Calculations on the (010) surface plane of Cl3 Cs1 Ga1 (space group P-1, triclinic) (19.9 Å thick film) with DFT (PBEsol) yield a conduction band minimum below the vacuum level of 2.14 eV.
With DFT (r2SCAN), we obtain for CeCd3 (space group I4/mmm) a calculated band-gap energy of 0.00 eV.
Calculations on a neutral Al vacancy (site 1 of 2) in In3GaAl2P6 (space group Cm) (36-atom cell, from the pure elements) with DFT (PBEsol) (remark: doubtful) yield a formation energy E_f of 3.73 eV.
With DFT (PBEsol), we obtain for the (001) surface of AgNO3 (space group P21212) (20.4 Å film) a specific surface energy of 0.22 J m-2.
Calculations on a neutral Pt antisite on the Ge site (7-fold site) in Ge4 Ni5 Pd1 Pt1 (space group P3m1, trigonal) (supercell size: 33 atoms) with BEEF-vdW yield a N(E) within ~0.4 eV of E_F of 0.611 states/eV per atom.
With hybrid DFT (HSE06), we obtain for the (001) surface plane of Ba1 Ge3 Sr1 (space group Cmcm, orthorhombic) (4.2 Å thick film) a N(E) within ~0.2 eV of E_F of 0.456 states/eV per atom.
With DFT (LDA), we obtain for the (11-20) surface plane of Al2 In3 P4 Sb1 (space group R3m, rhombohedral) (8.3 Å thick film) a VBM depth below vacuum of 5.32 eV.
Calculations on a neutral In vacancy in MgIn2Se4 (space group P-42m) (28-atom cell, from the pure elements) with DFT (r2SCAN) yield a formation energy E_f of 4.16 eV.
Calculations on Au2 Ga2 Sc1 Y1 (space group P-3m1, trigonal) with DFT (PBEsol) (remark: without LO-TO splitting) yield a highest optical phonon frequency at Γ of 226 cm^-1.
With DFT (PBEsol), we obtain for the (11-20) surface plane of Al1 Lu1 Mg1 O4 (space group R3m, rhombohedral) (8.4 Å thick film) a VBM depth below vacuum of 5.38 eV.
With DFT (PBEsol), we obtain for substitutional Bi on the Ti site in Ag3 F7 Ti1 (space group R3m, rhombohedral) (site fraction 1/4) a calculated maximum gap around the Fermi energy of 1.626 eV and a calculated ε(lowest unoccupied) − ε(highest occupied) of 0.000 eV.
Calculations on the (100) surface plane of Ag1 Pd4 Sn1 (space group C2/m, monoclinic) (12.6 Å thick film) with hybrid DFT (HSE06) yield an electron work function of 4.44 eV.
Calculations on substitutional Ga on the Ag site in chalcopyrite AgAlSe2 (space group I-42d, tetragonal) (site fraction 1/8) with DFT (PBEsol) (remark: doubtful) yield a calculated maximum gap around the Fermi energy of 0.244 eV. When undoped AgAlSe2 (I-42d) is measured, the band gap is 2.55 eV.
Calculations on Hf substituting for Ta (next to 2 Mo, 2 Ta and 4 W) in Ta3W3Mo2 (space group Amm2) (1 in 12) with DFT (r2SCAN) yield a unit cell dimension a of 4.536 angstrom, a cell parameter along the b axis of 9.079 angstrom, a c lattice constant of 6.419 angstrom, a mean dopant–neighbour distance over the 8 closest atoms of 2.805 angstrom and a relative variation of the volume per atom of 0.431 %.
With DD-r2SCANH, we obtain for Na2LaBiTe4 (space group P2/m) a calculated maximum gap around the Fermi energy of 2.084 eV and a calculated ε(lowest unoccupied) − ε(highest occupied) of 2.084 eV.
Calculations on a neutral In vacancy (site 1 of 2) in In2Ga3P4Sb (space group P1) (30-atom cell) with DFT (PBEsol) (remark: doubtful) yield a net spin magnetic moment per cell of 0.250 μB and a largest single-site spin moment (m_max) of 0.081 μB.